compound; space group; theory; result; expt.
thallium monofluoride; P63/mmc, no. 194; r²SCANh; "calculated E_g^dir 3.03 eV; density 8.66 g cm⁻³; signed distance to the hull of all other phases (positive above) 72 meV/atom"; TlF (Pbcm): density 8.23 g/cm³ (277 K)
ordered Hg0.5Cd0.5S; P-4m2, no. 115; r²SCAN; calculated E_g^dir 0.59 eV; -
MgVO2(OH)2; P21212; HSE06; calculated E_g^dir 2.33 eV; -
Mn2NaSbTe; P4/nmm, no. 129; r²SCAN+rVV10; calculated E_g^dir 1.34 eV; -
Pb5Cs4; I4, no. 79; HSE06; calculated E_g^dir 1.12 eV; -
TcMnO3; P-1, no. 2; r²SCAN+U; calculated E_g^dir 1.32 eV; -
AgKSe; P63/mmc, no. 194; HSE06; calculated E_g^dir 1.06 eV; -
BeCN2; I-4m2, no. 119; HSE06; calculated E_g^dir 5.52 eV; -
phenacite-type trigermanium tetranitride; -; HSE06; calculated E_g^dir 3.70 eV; -
ordered Ba0.5Sr0.5O; I41/amd, no. 141; HSEsol; "calculated E_g^dir 3.60 eV; density 5.74 g cm⁻³; signed distance to the hull of all other phases (positive above) 28 meV/atom"; -
AgSiAsTe; I212121, no. 24; HSE06; calculated E_g^dir 1.17 eV; -
CaH5B; Pmn21, no. 31; HSE06; calculated E_g^dir 4.82 eV; -
PbCaRb2Br6; C2/m, no. 12; HSE06; calculated E_g^dir 4.11 eV; -
Cd2SrP2; P-3m1, no. 164; r²SCANh; "calculated E_g^dir 1.68 eV; density 5.20 g cm⁻³; signed distance to the hull of all other phases (positive above) -106 meV/atom"; band gap 1.29 eV (a direct gap, at 298 K, by photoluminescence, on a powder)
LiLu3O5; P-1; r²SCAN; calculated E_g^dir 4.59 eV; -
chalcopyrite lithium indium disulfide; -; HSE06; "calculated E_g^dir 3.30 eV; density 3.38 g cm⁻³; signed distance to the hull of all other phases (positive above) -98 meV/atom"; "LiInS2 (Pna21): band gap 3.56 eV (295 K, optical transmittance); LiInS2 (orthorhombic, Pna21): density 3.54 g/cm³"